First-principles data

When Cu2HgHfS3Se in Cm is calculated with vdW-DF2, the V/N is 25 Å³ per atom. We ran HISS on orthorhombic Sr3C in Cmme (in the unit cell of Ba3C) and found that its calculated VBM–CBM gap is 0.0 eV. We ran r2SCAN on double perovskite Sr2AlTaO6 in Fm-3m (+2% uniaxial strain along [110]) (remark: doubtful: two programs disagree under PBEsol) and found that its optical constant k at λ = 193 nm is 0.797. When triclinic TiAgF6 in P-1 is calculated with LDA+U, the V/N is 12 Å³ per atom. Experiment gives it a volume of 14.10 Å³/atom (diffraction). We ran PET-OMAD-S (machine-learned potential) on rhombohedral Sc2Y2GaN5 in R-3m and found that its V/N is 12 Å³ per atom. We ran r2SCAN on rhombohedral K3TeO3F3 in R3 and found that its V/N is 17 Å³ per atom. We ran MACE-MPA-0 (machine-learned potential) on hexagonal AuSbO2 in P63/mmc and found that its formation energy is -0.7 eV per atom. When tetragonal Mn3P in I-4 (uniaxial [001] strain of -0.8%) is calculated with PBEsol+DMFT, the largest local d moment surviving at long times in the paramagnet is 0.780 μB, the highest instantaneous on-site magnetic moment of the d electrons is 2.154 μB and the effective mass enhancement is 1.818.